{"compound": "BaTaS3", "space_group": "P63/mmc", "method": "r²SCAN, from the optical spectrum", "plasma energy of the free electrons [eV]": 2.60}
{"compound": "Zn6Ge3Se5S7", "space_group": "Cm", "system": "gap: HSE06, wavelength: 589, thickness: 500", "method": "r²SCAN with spin-orbit coupling, by independent particles and with the shift to HSE06's gap, at long wavelengths", "long-wave refractive index by independent particles with spin-orbit coupling": 2.43, "long-wave birefringence by independent particles with spin-orbit coupling": 0.042}
{"compound": "orthorhombic HoFeO3", "measured": "volume = 11.22 Å³/atom (diffraction)", "method": "DFT (r2SCAN)", "volume [Å³/atom]": 11.1}
{"compound": "SrPdGe3", "space_group": "#107", "method": "DFT (r2SCAN)", "volume [Å³/atom]": 20.7}
{"compound": "ZrNbP", "space_group": "#62", "method": "DFT (r2SCAN)", "bulk modulus [GPa]": 180, "shear modulus [GPa]": 107, "Young's modulus [GPa]": 268}
{"compound": "ScVPt6", "space_group": "Fm-3m", "method": "DFT (r2SCAN)", "density [g/cm³]": 17.24, "energy above competing phases [meV/atom]": 8, "cohesive energy [eV/atom]": 6.16, "states at Fermi level [per eV per atom]": 0.83}
{"compound": "NaNO", "space_group": "#12", "method": "the Bethe-Salpeter equation (on r²SCAN's bands)", "binding energy of the lowest singlet exciton by the Bethe-Salpeter equation [eV]": 2.257, "height of the first bright exciton above the lowest singlet [meV]": 748, "height of the lowest singlet exciton above the lowest triplet [meV]": 1324.7}
{"compound": "PbMgF4", "space_group": "#36", "method": "r²SCAN+rVV10", "volume [Å³/atom]": 13.3}
{"compound": "KLiBaZnF6", "space_group": "F-43m", "method": "DFT (r2SCAN)", "energy of formation [eV/atom]": -3.32}
{"compound": "TlSbO2", "space_group": "#15", "method": "r²SCAN+rVV10", "volume [Å³/atom]": 19.9}
{"compound": "CrTeI", "space_group": "#109", "method": "r²SCAN+rVV10", "net moment [μB/atom]": 1.00}
{"compound": "rocksalt BaS", "measured": "formation enthalpy = -464 kJ/mol, or -2.4 eV/atom (298 K)", "method": "vdW-DF-cx", "energy of formation [eV/atom]": -2.23}
{"compound": "BaCd2P2", "space_group": "#164", "method": "DFT (r2SCAN)", "volume [Å³/atom]": 25.8}
{"compound": "ZrTi2", "space_group": "#191", "method": "DFT (PBEsol)", "energy of formation [eV/atom]": 0.04}
{"compound": "Li2ThSb2", "space_group": "#164", "method": "r²SCAN+rVV10, harmonic", "lowest optical phonon at Γ (negative if imaginary) by r2SCAN [cm⁻¹]": 97, "highest phonon at Γ without the LO shift by r2SCAN [cm⁻¹]": 313, "lowest phonon among the waves that double the cell (negative if imaginary) by r2SCAN [cm⁻¹]": 29, "most imaginary phonon (negative, or 0 if there is none) by r2SCAN [cm⁻¹]": 0, "top of the phonon spectrum by r2SCAN [cm⁻¹]": 342, "mean phonon frequency by r2SCAN [cm⁻¹]": 178}
{"compound": "Tl2O", "space_group": "R-3m", "measured": "density = 10.45 g/cm³, cohesive energy = 2.69 eV per atom (heats of formation)", "method": "r²SCAN+rVV10", "density [g/cm³]": 10.36, "energy above competing phases [meV/atom]": -82, "cohesive energy [eV/atom]": 3.20}
{"compound": "In2ZrBr6", "space_group": "#225", "method": "r²SCAN+rVV10", "net moment [μB/atom]": 0.00}
{"compound": "Na2Te5", "space_group": "#2", "method": "r²SCAN+rVV10", "lowest optical vibration at Γ [cm⁻¹]": 34, "highest vibration at Γ, with the longitudinal shift [cm⁻¹]": 170}
{"compound": "Hf2ZrGeO8", "space_group": "#121", "method": "DFT (r2SCAN)", "volume [Å³/atom]": 10.9}
{"compound": "KOCN", "space_group": "#166", "system": "gap: HSE06, wavelength: 532, thickness: 500", "method": "r²SCAN with independent particles and HSE06's gap", "spread of the onset of absorption between polarisations [eV]": 0.78, "absorption coefficient at 532 nm [per μm]": 0.00, "electronic permittivity by independent particles": 2.20, "Abbe number": 53.6}
{"compound": "SbAs", "space_group": "#186", "method": "HSE06+D3", "remark": "without LO-TO splitting", "top optical phonon [cm-1]": 265}
{"compound": "inverse Heusler Fe2CoSi", "space_group": "#216", "measured": "saturation moment per atom = 1.248 μB (inverse Heusler Xa (Hg2CuTi type))", "method": "DFT (r2SCAN)", "largest atomic moment [μB]": 2.81, "magnetisation [T]": 1.42, "size of the spin polarisation at Fermi level [%]": 15, "lead of parallel spins over the best other order [meV per magnetic atom]": 127}
{"compound": "Rb2ZnCl4", "space_group": "#62", "method": "r²SCAN+rVV10", "density [g/cm³]": 3.07, "energy above competing phases [meV/atom]": -19, "cohesive energy [eV/atom]": 3.22}
{"compound": "SrCu2Ga", "space_group": "R-3m", "method": "isotropic Eliashberg theory in PBEsol", "superconducting temperature by isotropic Eliashberg theory [K]": 0.3}
{"compound": "Th2PaGe2", "space_group": "#127", "method": "DFT (r2SCAN)", "calculated band gap [eV]": 0.00}
{"compound": "Li5CdO3", "space_group": "#10", "method": "hybrid DFT (HSE06)", "net moment [μB/atom]": 0.00}
{"compound": "Li2EuGeS4", "space_group": "I-42m", "method": "DFT (r2SCAN)", "volume [Å³/atom]": 20.6}
{"compound": "Ta3NTe3", "space_group": "#176", "method": "DFT (r2SCAN)", "energy of formation [eV/atom]": -0.33}
{"compound": "KNaV2O6", "space_group": "#15", "method": "hybrid DFT (HSE06)", "calculated band gap [eV]": 4.87}
{"compound": "As4SeS4", "space_group": "#15", "method": "DFT (r2SCAN)", "calculated band gap [eV]": 1.77}
{"compound": "zincblende MgSe", "measured": "MgSe (phase not stated): formation enthalpy = -272.9 kJ/mol", "method": "DFT (r2SCAN)", "energy of formation [eV/atom]": -1.47}
{"compound": "Li2BaGeO4", "space_group": "#121", "system": "wavelength: 1064", "method": "at 1064 nm, r²SCAN carried to HSE06's gap by Miller's rule", "largest phase-matched effective d at 1064 nm [pm/V]": 0.00, "phase-matched d²/n³ at 1064 nm [pm²/V²]": 0.00, "powder's d at 1064 nm [pm/V]": 1.05, "largest d for like polarisations at 1064 nm [pm/V]": 1.44}